First-principles data

We ran DFT-HSE06 on Co$_{4}$Fe$_{3}$Ge in P4/mmm, tetragonal and found that its V/N is 11.8 Å3/atom. We ran r²SCAN+rVV10 on HgGaCl in P3m1 (remark: without LO-TO splitting) and found that its highest optical phonon frequency at Γ is 141 cm⁻¹. When CSi$_{7}$ in P$\bar{4}$m2, tetragonal (at 5 GPa) is calculated with DFT-r2SCAN, the relative volume variation is -4.059 %. When Ga (gallium) in R$\bar{3}$m, rhombohedral is calculated with DFT-HSE06, the computed energy gap is 0.00 eV. Experimentally, Ga (Cmce) has a band gap of 0 eV (a metal, no gap). When Nb$_{4}$Ta$_{3}$ in I4/mmm, tetragonal (-1.6% biaxial strain in the (001) plane) is calculated with DFT-r2SCAN, the out-of-plane strain ε$_{⊥}$ for the (001) orientation is 1.978 %. We ran HSEsol on Se$_{2}$V$_{3}$ in I4/mmm, tetragonal (on the lattice of V3Te2) and found that its electronic density of states near the Fermi level (within about 0.2 eV) is 0.413 states/eV per atom. We ran DFT-PBEsol on AlAuCuZn in P4mm, tetragonal and found that its elastic constant C$_{13}$ is 127.8 GPa, its elastic constant C$_{33}$ is 192.6 GPa, its elastic constant C$_{44}$ is 75.68 GPa, its ħω_p (directional average) is 7.397 eV, its intraband plasma energy for polarisation parallel to the basal plane is 7.699 eV and its intraband plasma frequency ω$_{p}$ (E ∥ c) is 6.753 eV. We ran SevenNet-l3i5 (machine-learned potential) on Pd$_{4}$S (tetrapalladium sulfide) in P$\bar{4}$2$_{1}$c, tetragonal (-1% uniaxial strain along [110]) and found that its energy relative to the unstrained structure is 0.446 meV per atom and its axial stress under uniaxial loading (tensile positive) is -0.925 GPa.